Calculated properties

hexagonal YPd₂Al intermetallic in P6₃/mmc, +2% (0001) biaxial strain
functional: DFT-HSE06
DOS within ~0.2 eV of EF: 0.479 states/eV per atom
average of the two in-plane principal stresses (tension taken as positive): 3.485 GPa

tetragonal titanium palladium silicide (TiPd₅Si) in P4/mmm
functional: r2SCAN+D3(BJ)-ATM
volume per atom: 15 Å³ per atom

rhombohedral bismuth vanadium chloride (BiVCl₆) in R3̄
functional: BEEF-vdW
net magnetic moment μ: 0.2 μB/atom

trigonal Hf₂Mn₄Al₃ intermetallic in P3̄m1, NM calculation
functional: PBEsol+SOC
DOS within ~0.4 eV of EF: 1.245 states/eV per atom
total energy relative to the ferromagnetically initialized calculation: 82.88 meV per Mn atom

trigonal calcium magnesium cobalt silicide (CaMgCo₂Si₂) in P3̄m1
functional: TPSS
net magnetic moment μ: 0.1 μB/atom

Cd5OSe4 in I-4m2
functional: DFT-r2SCAN
mh* (harmonic average over directions): 0.238 m_0
GH: 14.64 GPa
modulus of elasticity (Hill average): 40.55 GPa
C11: 90.47 GPa
C12: 44.66 GPa

rhombohedral copper vanadium fluoride (CuVF₆) in R3̄
functional: DFT-r2SCAN
calculated smallest direct gap: 0.350 eV

La5Y3Sb8 in R-3m, +0.75% biaxial strain in the (0001) plane
functional: vdW-DF3-opt1
volume per atom: 32 Å³ per atom

trigonal ScCsSe₂O₈ in P3̄m1, in the ScTlSe₂O₈ lattice
functional: DD-RSH-CAM
strong optical absorption onset E_onset at 10 μm⁻¹: 9.310 eV
R at 589 nm: 4.866 %
index of refraction at 589 nm: 1.566
k (589 nm): 0.000
index of refraction at 193 nm: 1.679
k (193 nm): 0.000

tetragonal Ti₃Fe₂Pd intermetallic in P4/mmm
functional: SG4
lowest optical-branch frequency at the BZ center (negative for an imaginary mode): 75.87 cm^-1

cubic Ba₃GeO in Pm3̄m, in the Ba₃SnO lattice
functional: DFT (LDA)
K0: 39 GPa

L10 iron platinum
functional: PET-OMat-S (machine-learned potential)
volume per atom: 13 Å³ per atom
experimental value: volume = 13.80 Å³/atom (diffraction)

hexagonal U₃RuRh₂Sn₃ intermetallic in P6̄
functional: DFT-r2SCAN
net magnetic moment μ: 0.7 μB/atom

monoclinic Ba₃In₂As₂P₂ in Cm, +1.5% (001) biaxial strain
functional: DFT-HSE06
calculated smallest direct gap: 1.129 eV
E_strained − E_unstrained: 2.037 meV per atom
average of the two in-plane principal stresses (tension taken as positive): 0.690 GPa

cubic lithium orthoniobate in I4̄3m
functional: DFT-HSE06
volume per atom: 9 Å³ per atom
experimental value: volume = 9.30 Å³/atom (295 K, diffraction)

RuSn2 in I4/mcm, -0.8% uniaxial strain along [100]
functional: DFT-PBEsol
calculated VBM–CBM gap: 0.0 eV